With SevenNet-0+D3(BJ) (machine-learned potential), we obtain for VCr$_{2}$AlO$_{6}$ in R3 ((0001) biaxial strain, ε$_{∥}$ = +2%, ε$_{⊥}$ = 0) (remark: not the ground state) an E$_{strain}$ of 10.99 meV atom⁻¹ and an avg. in-plane stress (+ = tension) of 8.557 GPa. Calculations on Nb$_{2}$Se$_{5}$ in I4/mmm (pressurized to 2 GPa) with AM05 yield a mean density of states in a window of roughly ±0.2 eV centred on E$_{F}$ of 0.493 states/eV per atom. With DFT-PBE, we obtain for MnCoTe in F$\bar{4}$3m a net magnetization of 1.33 μ_B/atom. With DFT-PBE, we obtain for gamma-TiCu in P4/nmm a mean density of states in a window of roughly ±0.2 eV centred on E$_{F}$ of 0.624 states/eV per atom, an average v$_{F}$ of 3.762 10⁵ m/s and a ΔE (vs. P$\bar{6}$m2 phase) of -247.8 meV atom⁻¹. Measurements on unstrained SrCoO3 (cubic perovskite, Pm-3m) find a saturation moment per atom of 0.5 μB. With RPBE, we obtain for cubic strontium cobaltite (ε$_{biax}$ = -1% in the (001) plane) a net magnetization of 0.47 μ_B/atom. Calculations on a nanosheet of GeSnS$_{2}$Se$_{2}$ (biaxially strained in plane by +2.4%) with DFT-r2SCAN yield an E$_{vac}$ − E$_{CBM}$ of 5.77 eV. Calculations on TaNbO$_{5}$ in P2/m (pressurized to 20 GPa) with DFT-r2SCAN yield a theoretical energy band gap of 2.65 eV. With DFT-r2SCAN, we obtain for Si$_{3}$Sb$_{4}$ in Fd$\bar{3}$m a theoretical energy band gap of 0.00 eV. With DFT-PBE, we obtain for IrRh in P$\bar{3}$m1 a mean density of states in a window of roughly ±0.2 eV centred on E$_{F}$ of 1.439 states/eV per atom. Calculations on YIn$_{2}$GaN$_{4}$ in Cm with DFT-PBE yield a theoretical energy band gap of 0.42 eV. With DFT-PBE, we obtain for TiFe$_{2}$Co$_{2}$Ni$_{7}$ in P$\bar{4}$m2 (constrained to the MnFe$_{2}$Co$_{2}$Ni$_{7}$ lattice) (remark: doubtful) a mean density of states in a window of roughly ±0.4 eV centred on E$_{F}$ of 0.715 states/eV per atom, a spin polarisation of the electronic states near the Fermi level of -41.89 % and a largest single-site spin moment (m$_{max}$) of 2.763 μB. Calculations on CoPdSbAs in Pmm2 (+2.4% biaxial strain in the (001) plane) with DFT-r2SCAN yield an avg. in-plane stress (+ = tension) of 3.810 GPa.